rhombohedral RbClO<sub>3</sub> (space group R3m) by vdW-DF2 -> ΔE<sub>f</sub> -0.8 eV atom⁻¹ [measured: formation enthalpy = -93.8 kcal/mol, or -0.814 eV/atom (298 K)]
orthorhombic Gd<sub>2</sub>Ba<sub>3</sub>P<sub>4</sub>S<sub>16</sub> (space group Pbcn) by HSE06+D3 -> ΔE<sub>f</sub> -1.4 eV atom⁻¹
rocksalt TaN by MS2 -> ΔE<sub>f</sub> -0.9 eV atom⁻¹ [measured: TaN (phase not stated): formation enthalpy = -252.3 kJ/mol (298 K)]
Na2Ti6O13 (space group C2/m) by optB86b-vdW -> ΔE<sub>f</sub> -3.1 eV atom⁻¹ [measured: formation enthalpy = -6320 kJ/mol (powder, 298.15 K, hydrofluoric acid solution calorimetry)]
monoclinic NbSe<sub>3</sub> (space group P2<sub>1</sub>/m) by B3LYP (remark: it relaxed far from the starting structure) -> ΔE<sub>f</sub> -0.7 eV atom⁻¹
Re2O7 (space group P212121) by revPBE (remark: it relaxed far from the starting structure) -> ΔE<sub>f</sub> -1.5 eV atom⁻¹ [measured: formation enthalpy = -1245 kJ/mol (298 K)]
MgCu2-type Al<sub>2</sub>Sc by r2SCANh -> ΔE<sub>f</sub> -0.5 eV atom⁻¹ [measured: formation enthalpy = -141.6 kJ/mol, or -0.4892 eV/atom (reaction calorimetry)]
calcite-type FeBO<sub>3</sub> by vdW-DF-cx -> ΔE<sub>f</sub> -1.9 eV atom⁻¹
tetragonal MnGeAs<sub>2</sub> (space group I-42d) by rev-vdW-DF2 -> ΔE<sub>f</sub> 0.0 eV atom⁻¹
Nowotny chimney-ladder Mn<sub>15</sub>Si<sub>26</sub> by DFT-PBE -> ΔE<sub>f</sub> -0.4 eV atom⁻¹
K2Ce(PO4)2 (space group I41/amd) by vdW-DF3-opt2 -> ΔE<sub>f</sub> -2.7 eV atom⁻¹
orthorhombic SiSe2 (space group Ibam) by DFT-PBEsol -> ΔE<sub>f</sub> -0.4 eV atom⁻¹ [measured: formation enthalpy = -180 kJ/mol (298 K, thermochemical tables)]
Na2O2 (space group P-62m) by PBE0 -> ΔE<sub>f</sub> -1.1 eV atom⁻¹ [measured: formation enthalpy = -513.2 kJ/mol (hexagonal, 298 K)]
orthorhombic ZnTmCsTe<sub>3</sub> (space group Cmcm) by revPBE -> ΔE<sub>f</sub> -1.1 eV atom⁻¹
hexagonal In<sub>3</sub>Lu<sub>5</sub> (space group P6<sub>3</sub>/mcm) by PET-OMATPES (a learned potential that was trained on r2SCAN), at its own relaxed structure and not DFT's -> ΔE<sub>f</sub> -0.5 eV atom⁻¹
cotunnite (PbCl2) (space group Pnma) by vdW-DF3-opt2 -> ΔE<sub>f</sub> -1.4 eV atom⁻¹ [measured: formation enthalpy = -359.4 kJ/mol (C23, 298.15 K)]
orthorhombic V<sub>4</sub>KO<sub>10</sub> (space group Cmcm) by rVV10 -> ΔE<sub>f</sub> -2.5 eV atom⁻¹
LiNbO3-type TaLiO<sub>3</sub> by r2SCAN+rVV10 -> ΔE<sub>f</sub> -3.0 eV atom⁻¹ [measured: formation enthalpy = -1416 kJ/mol, or -2.935 eV/atom (rhombohedral, powder, 298 K, oxide melt solution calorimetry with thermochemical cycle)]
Cu2ZnGeSe4 (space group I-4) by PBE0 -> ΔE<sub>f</sub> -0.5 eV atom⁻¹
tetragonal CaC<sub>2</sub> (space group I4/mmm) by revTPSS -> ΔE<sub>f</sub> -0.1 eV atom⁻¹ [measured: formation enthalpy = -59.8 kJ/mol (C11, 298 K)]
cubic FeTi (space group Pm-3m) by DFT-PBE -> ΔE<sub>f</sub> -0.4 eV atom⁻¹ [measured: formation enthalpy = -45 kJ/mol, or -0.233 eV per atom (at 298 K, by solution calorimetry)]
orthorhombic GeS2 (space group Fdd2) by DFT-PBEsol -> ΔE<sub>f</sub> -0.3 eV atom⁻¹ [measured: GeS2 (phase not stated): formation enthalpy = -125.4 kJ/mol (298 K)]
half-Heusler SnPdHf by DFT-r2SCAN -> ΔE<sub>f</sub> -0.8 eV atom⁻¹
rhombohedral CsGeBr3 (space group R3m) by r2SCAN-L -> ΔE<sub>f</sub> -1.2 eV atom⁻¹
orthorhombic Th<sub>2</sub>Cu<sub>3</sub>K<sub>3</sub>S<sub>7</sub> (space group Cmcm) by vdW-DF-cx -> ΔE<sub>f</sub> -1.4 eV atom⁻¹
Cs2SnP2Se6 (space group P21/c) by optB86b-vdW -> ΔE<sub>f</sub> -0.6 eV atom⁻¹
La2ZrS5 (space group Pnma) by DFT (LDA) -> ΔE<sub>f</sub> -2.1 eV atom⁻¹
SrAuSi3 (space group I4mm) by PBE0 -> ΔE<sub>f</sub> -0.3 eV atom⁻¹
rutile MnF2 (space group P42/mnm) by optB88-vdW -> ΔE<sub>f</sub> -2.5 eV atom⁻¹ [measured: formation enthalpy = -189 kcal/mol, or -2.73 eV/atom (single crystal, 298 K)]
tetragonal ordered In<sub>0.5</sub>Al<sub>0.5</sub>P (space group I-42d) by SCAN -> ΔE<sub>f</sub> -0.5 eV atom⁻¹
rhombohedral Cr<sub>2</sub>S<sub>3</sub>O<sub>12</sub> (space group R-3) by rVV10 -> ΔE<sub>f</sub> -1.6 eV atom⁻¹ [measured: formation enthalpy = -695.7 kcal/mol (298 K)]
Nb2C (space group Pnma) by DFT-HSE06 -> ΔE<sub>f</sub> -0.7 eV atom⁻¹ [measured: Nb2C (phase not stated): formation enthalpy = -45.4 kcal/mol, or -0.656 eV/atom (298 K)]